HISS gives a (100) surface slab of CaMgSb2 (about 9 Å thick ({100} on the underlying tetragonal axes)) a theoretical smallest direct gap of 0.579 eV.
HISS predicts that an isolated sheet of HfZrSe3Te (space group C2/m) (3 layers) has a theoretical smallest direct gap of 0.763 eV.
HSE06 gives a (11-20) surface slab of K2CuCoH6 (about 11 Å thick (on the ordered crystal's own axes)) a theoretical smallest direct gap of 2.324 eV.
HSE12 gives BeCdZnTe3(11-20) surface (space group P3m1) (8.5 Å film) a theoretical smallest direct gap of 2.992 eV.
r²SCAN+D4 predicts that InGaSe2 (space group P3m1) has a theoretical smallest direct gap of 0.901 eV.
SCAN+rVV10 predicts that MgCuP (space group P6_3mc) has a theoretical smallest direct gap of 0.755 eV.
HSE06 gives the (001) surface of Ca2BN2F (space group Pnma) (9.9 Å film) a theoretical smallest direct gap of 3.549 eV.
N12-SX predicts that Cu2SnS2Se (space group Cmc21) has a theoretical smallest direct gap of 0.604 eV.
HSEsol gives InAl3AsSb3(010) surface (space group Cm) (10.8 Å film) a theoretical smallest direct gap of 1.444 eV.
HSE06 gives NaBeP(11-20) surface (space group P-6m2) (14.6 Å film) a theoretical smallest direct gap of 1.827 eV.
HSE06 predicts that the (100) surface of AgCuIn2Se4 (space group I-42m) (8.9 Å film) has a theoretical smallest direct gap of 1.092 eV. As measured, AgCuIn2Se4 (alloy, I-42d) has a band gap of 1.14 eV (film, optical absorption).
HSEsol predicts that the (010) surface of Zn3S2Te (space group Imm2) (11.9 Å film) has a theoretical smallest direct gap of 2.176 eV.
r²SCAN gives an isolated sheet of Hf2SnSe6 (space group C2/m) (1 layer) a theoretical smallest direct gap of 1.360 eV.
evGW0@r²SCAN gives an isolated sheet of SbSeCl (space group P6_3mc) (2 layers) a theoretical smallest direct gap of 1.988 eV.
r²SCAN+D3(BJ) predicts that BSe (boron monoselenide) (space group Fmm2) has a theoretical smallest direct gap of 3.289 eV.
LDA predicts that Rb2NbO3F(100) surface (space group I4mm) (4.0 Å film) has a theoretical smallest direct gap of 4.139 eV.
HSE06+D3(BJ) gives an isolated sheet of W2Mo3S4Se6 (space group Cm) (1 layer) a theoretical smallest direct gap of 2.003 eV.
HISS+SOC predicts that WMo2S4Te2 (space group Cm) has a theoretical smallest direct gap of 1.871 eV and a hole mass (harmonic mean over directions) of 0.879 m_e.
HSE06+D3 gives an isolated sheet of Zr3S2Se3Te (space group Cm) (1 layer) a theoretical smallest direct gap of 0.804 eV.
HSE06 predicts that CsAgCdTe2(100) surface (space group I-4m2) (9.1 Å film) has a theoretical smallest direct gap of 1.921 eV.
LDA gives CeH2P2O6 (space group P-3m1) a theoretical smallest direct gap of 1.388 eV.
HSE06 gives a (11-20) film of PbSnTe2 (about 9 Å thick ({110} on the underlying cubic axes)) a theoretical smallest direct gap of 1.029 eV.
HISS predicts that FrLi2As(010) surface (space group Pmmn) (17.6 Å film) has a theoretical smallest direct gap of 1.239 eV.
r²SCAN+D3(BJ) gives a sheet of Sb2S2Te (space group R-3m) (1 layer) a theoretical smallest direct gap of 1.372 eV.
HSEsol+SOC gives MgCd2S3 (space group Cmc2_1) a theoretical smallest direct gap of 2.761 eV.
HSE03+SOC predicts that KRhTe2(10-10) surface (space group P-3m1) (10.6 Å film) has a theoretical smallest direct gap of 0.735 eV.
LDA predicts that an isolated sheet of TiMo2S5Se (space group Cm) (2 layers) (remark: doubtful: the gap is so narrow that the bands may be crossed or inverted) has a theoretical smallest direct gap of 0.204 eV.
HSE06 gives the (001) surface of Li4SeO5 (space group C2/c) (3.9 Å film) a theoretical smallest direct gap of 4.982 eV.
HSEsol+SOC predicts that an isolated sheet of Bi3InSb2Te9 (space group Cm) (2 layers) has a theoretical smallest direct gap of 0.423 eV.
HSE06 predicts that a (11-20) film of Ga4AlN2P3 (about 7 Å thick (on the ordered crystal's own axes)) has a theoretical smallest direct gap of 2.002 eV.
optB88-vdW predicts that the (001) facet of LaSbO4 (lanthanum orthoantimonate) (space group I4_1/a) (8.7 Å film) has a theoretical smallest direct gap of 2.989 eV.
HISS+SOC predicts that Cd3STe2(100) surface (space group Imm2) (11.1 Å film) has a theoretical smallest direct gap of 2.343 eV.